At the GGA-PBE level, Co2Ti (P63/mmc) shows a net magnetic moment μ of 0.31 μ_B/atom.
According to PBE0@PBE, I5Pb2Rb (I4/mcm) (at 6 GPa) has a calculated E_gap of 2.81 eV.
At the PET-MAD-S 1.6 (machine-learned potential) level, AuCu3-type ThSn3 (Pm-3m) (-3% biaxial strain in the (001) plane) shows a volume of 25.6 Å³/atom. When unstrained ThSn3 (Pm-3m) is measured, the volume is 26.31 Å³/atom (diffraction).
According to GGA-PBEsol, a free-standing 2D crystal of molybdenum(VI) oxide (MoO3) has a reciprocal of the direction-averaged inverse hole effective mass of 1.182 m_0.
At the MACE-MPA-0 (machine-learned potential) level, Al4GaIn3O12 (R3) (at 20 GPa) shows a volume of 9.4 Å³/atom.
At the GGA-PBE level, Ge2O6SnTi (P4/mmm) shows an effective mass of electrons of 0.29 m_0.
At the GGA-PBEsol level, As2Ga3InN2 (Pm) (-0.5% uniaxial strain parallel to [010]) shows a mean density of states in a window of roughly ±0.2 eV centred on EF of 0.124 states/eV per atom.
At the PBE+D3(BJ) level, MoReS8W2 (P-6m2) (+2% equibiaxial strain in (0001)) shows an ε⊥ (normal to the (0001) plane) of -0.856 %.
According to GGA-PBE, Co3NiSb12 (R-3) has a calculated k-mesh bandgap (can be wider than the actual bandgap, values under 0.1 eV given as 0) of 0.00 eV.
At the PET-MAD-S 1.6 (machine-learned potential) level, ilmenite sodium bismuthate (R-3) (at 4.5 GPa) shows a volume of 13.4 Å³/atom. In experiments on NaBiO3 (R-3) at ambient pressure, the volume is 14.30 Å³/atom (diffraction).
According to DFT-LDA, NiPd2PtSi4 (Pm) has an E_f of -0.64 eV atom⁻¹.
According to GGA-PBE, LiF (Fm-3m) (+1% biaxial strain in the (001) plane) has a volume of 8.5 Å³/atom. When unstrained LiF (Fm-3m) is measured, the volume is 8.17 Å³/atom (diffraction).